LiCu3TiTe4 in P-43m, Na dopant on a Li site (NaLi), sublattice concentration 1/4
functional: HISS
calculated widest DOS gap near the Fermi level EF: 2.076 eV
calculated HOMO-LUMO gap: 2.076 eV
lab value: undoped LiCu3TiTe4 (P-43m): band gap 1.34 eV (powder, diffuse reflectance)

MgScIrNi in F-43m, (110) surface, 11.0 Å film
functional: r2SCAN
mean nearest-neighbour (NN) spacing: 2.624 angstrom
slab thickness d between the centres of the outermost atoms: 9.184 angstrom
smallest interatomic separation: 2.507 angstrom

Hf5SSe9 in Cm, sheet, 1 layer
functional: rev-vdW-DF2
remark: doubtful
average electron effective mass: 0.34 mₑ

cuprite cuprous oxide, Rh dopant on a Cu site (RhCu), sublattice concentration 1/16
functional: r2SCAN+SOC
energy of substitution: 1.14 eV

Pd3S in Cmcm, Sb substituting for Pd (10-fold site), 8.33% Sb
functional: LDA
density of electronic states g(E) within roughly 0.4 eV on either side of the Fermi level: 0.569 states/eV per atom

B-tantalum pentoxide in C2/c, Ga dopant on a Ta site (GaTa), 12.5% Ga doping
functional: TM
M_tot per cell: 2.001 μB
maximum site-projected spin moment: 0.659 μB

CaPt3P in Pm
functional: HSE12s
density of electronic states g(E) within roughly 0.4 eV on either side of the Fermi level: 0.389 states/eV per atom

InGa6P7 in P1, Zn dopant on a Ga site (ZnGa) (site 2 of 3), sublattice concentration 1/12
functional: HSE06
remark: doubtful: it includes the strain energy of another functional's geometry
energy of substitution: 1.37 eV